Compound & Space group & Case & lab value & Method & Remark & Volume [Å³ per atom] \\
\hline
Cd2SSe & P-4m2 & - & - & Stillinger-Weber (force field) & - & 26.2 \\
Zr4Ta4SiGe3 & Amm2 & - & - & HSE06 & - & 18.4 \\
Y$_2$O$_3$ (yttrium oxide) & R$\bar{3}$c & - & Y2O3 (Ia-3): volume 14.87 Å³/atom (diffraction) & PBEsol & - & 14.3 \\
Sc6In4AlGa & I4/mmm & - & - & vdW-DF-cx & - & 20.6 \\
Bi$_3$Sr$_2$ & C2/m & - & Bi3Sr2 (Pnna): volume 35.03 Å³/atom (diffraction) & MACE-MPA-0 (machine-learned potential) & - & 36.8 \\
L12 TiPd3 & Pm-3m & +2% biaxial strain in the (001) plane & unstrained TiPd3 (Pm-3m): volume 13.94 Å³/atom (diffraction) & rVV10 & - & 15.7 \\
AlGa$_2$N$_3$ & I$\bar{4}$m2 & (110) biaxial strain, ε = -2.25% & - & PBEsol & - & 10.8 \\
PO2 & C2 & - & - & vdW-DF-cx & doubtful: it relaxed to a cell whose proportions differ from the given one's by over 8% & 13.6 \\
Sn2SiGe2 & R3m & - & - & r2SCAN & - & 26.9 \\
H$_4$S$_2$SeTeY$_4$ & C2/m & - & - & r2SCAN & - & 16.7 \\
Pt3Zn & P-6m2 & - & Pt3Zn (Pm-3m): volume 14.75 Å³/atom (diffraction) & LDA & - & 14.2 \\
ordered Sn$_{0.375}$Ge$_{0.625}$ & Cm & (001) biaxial strain, ε = +1% & - & PBEsol & - & 27.4 \\
CoFeSiTi & I$\bar{4}$m2 & - & - & PBEsol & - & 11.3 \\
ordered Rb$_{0.5}$Cs$_{0.5}$IO$_3$ & Pm & - & - & vdW-DF3-opt2 & - & 19.0 \\
CsI$_6$InSr & P312 & - & - & r2SCAN & - & 53.4 \\
Ni$_2$SrZn$_3$ & P6/mmm & - & - & LAK & - & 17.3 \\
CaGa$_4$ & I4/mmm & - & - & r2SCAN+D3(BJ) & - & 19.7 \\
AlZn & R$\bar{3}$m & - & - & r2SCAN+D3(BJ)-ATM & - & 15.0 \\
Hf$_2$Ru & P$\bar{3}$m1 & - & - & r2SCAN-L & - & 18.4 \\
Mg2YAs2 & P-3m1 & - & - & r2SCAN & - & 22.2 \\
La$_2$O$_2$Se (lanthanum oxyselenide) & P$\bar{3}$m1 & under an applied pressure of 0.5 GPa & La2O2Se (P-3m1) at ambient pressure: volume 20.44 Å³/atom (diffraction) & optB88-vdW & - & 20.7 \\
CsN$_2$V & Fd$\bar{3}$m & - & - & PBEsol & - & 17.7 \\
AsLaRu$_2$Si & I4mm & (001) biaxial strain, ε = +0.5% & - & r2SCAN & - & 18.3 \\
AlLiPdTi & F$\bar{4}$3m & - & - & AM05 & - & 14.2 \\
ordered Bi$_2$Te$_{0.5}$Se$_{2.5}$ & Cm & - & - & LDA & - & 28.3 \\
B1 indium nitride & - & uniaxial [111] strain of -1% & unstrained InN (P63mc): volume 15.39 Å³/atom (diffraction) & LDA & - & 12.3 \\
mohite (dicopper tin trisulfide) & - & under an applied pressure of 6 GPa & Cu2SnS3 (Cc) at ambient pressure: volume 20.06 Å³/atom (293 K, diffraction) & LDA & - & 18.1 \\
CGe$_2$Pt$_3$Zr$_3$ & I$\bar{4}$m2 & - & - & HSE06 & - & 18.4 \\
FeGa$_5$Sc & P4/mmm & - & - & PBEsol & - & 15.6 \\
LaLi$_2$Te$_4$Y & P2/m & - & - & PET-MAD-S 1.6 (machine-learned potential) & - & 30.0 \\
AgAuSn4 & P4/mmm & - & - & HSE06 & - & 25.5 \\
stannite copper zinc germanium sulfide & - & (001) biaxial strain, ε = -1.5% & - & HSE06 & - & 18.7 \\